DFT (PBE) predicts that Cs2SeCl6 [Fm-3m] has a mean atomic volume of 34 Å³/atom. As measured, Cs2SeCl6 (Fm-3m) has a volume of 30.00 Å³/atom (diffraction).
r2SCAN meta-GGA predicts that NiCo2O6 (nickel cobalt oxide) [P-31m] has a mean atomic volume of 10 Å³/atom.
DFT (PBE) gives Ca5Ni2B3N5 [P4mm] a mean atomic volume of 13 Å³/atom.
DFT-LDA gives RbIF8 [Amm2] a mean atomic volume of 14 Å³/atom.
r2SCAN meta-GGA predicts that Rb2LiTlF6 (rubidium lithium thallium fluoride) [Fm-3m] has a mean atomic volume of 15 Å³/atom.
r2SCAN meta-GGA gives SrTi2O4 (strontium titanium oxide) [Cmcm] a mean atomic volume of 11 Å³/atom.
DFT (PBE) gives HfOF2 [Pca21] a mean atomic volume of 14 Å³/atom.
r2SCAN meta-GGA gives TcGaSi (technetium gallium silicide) [P4/nmm] a mean atomic volume of 13 Å³/atom.
r²SCAN+U predicts that NaVWSbO8 [P2] has a mean atomic volume of 11 Å³/atom.
r²SCAN+rVV10 predicts that K2AgPdBr6 (potassium silver palladium bromide) [P21/c] has a mean atomic volume of 28 Å³/atom.
r²SCAN+U predicts that Li2MnF6 [P42/mnm] has a mean atomic volume of 10 Å³/atom. When Li2MnF6 (P-3m1) is measured, the volume is 10.44 Å³/atom (diffraction).
r2SCAN meta-GGA gives intermetallic Sr4CaPtIn2 [Fmmm] a mean atomic volume of 35 Å³/atom.